Calculated properties

formula  space group  case  method  remark  volume [A^3/atom]  expt.
Pt$_2$TiS$_5$Se  P3m1, no. 156  +1% biaxial strain in the (0001) plane  r²SCAN+D3(BJ)  -  19.5  -
wurtzite ZnSe  P63mc  -  optB88-vdW  -  23.5  volume 22.39 Å³/atom (diffraction)
Hg3ZnS2Te2  P3m1  -1.2% biaxial strain in the (0001) plane  vdW-DF2  -  32.3  -
Mn$_3$P  Cmcm, no. 63  -1.6% uniaxial strain along [010]  DFT-PBEsol  -  11.0  unstrained Mn3P (I-4): volume 12.13 Å³/atom (diffraction)
CdMg3O4  R-3m  -  DFT-PBEsol  -  10.3  -
Pb$_3$Si$_3$N$_8$  P$\bar{6}$, no. 174  -1.6% biaxial strain in the (0001) plane  DFT-PBEsol  -  13.3  -
RhMo  Cmmm, no. 65  -  DFT-PBEsol  -  14.4  -
PoCl$_2$  P4/mmm, no. 123  started as Pmmm  PBEsol+SOC  doubtful: it relaxed to a cell whose proportions differ from the given one's by over 8%  28.3  PoCl2 (Pmmm): volume 23.77 Å³/atom (diffraction)
Sr$_3$TeS$_6$  C2/m, no. 12  -  SevenNet-0 (machine-learned potential)  -  27.0  -
NbP$_6$O$_{12}$  R$\bar{3}$, no. 148  -  rev-vdW-DF2  -  14.4  -
rock salt TaC  -  -  hybrid DFT (HSE06)  -  11.0  volume 11.04 Å³/atom (diffraction)
SnZnAsP  I2$_1$2$_1$2$_1$, no. 24  -  DFT-PBEsol  -  23.6  -
CdPb$_4$S$_4$Te  I4/m, no. 87  -0.5% uniaxial strain along [100]  MACE-MPA-0 (machine-learned potential)  -  27.9  -
Ti4W5  P-3m1  -  PET-OMAD-S (machine-learned potential)  -  15.6  -
In$_5$ScLu$_4$  P4/mmm, no. 123  -  DFT-PBEsol  -  23.4  -
Cu$_2$O  Fd$\bar{3}$m, no. 227  -  DFT (r2SCAN)  -  24.5  Cu2O (Pn-3m): volume 12.97 Å³/atom (diffraction)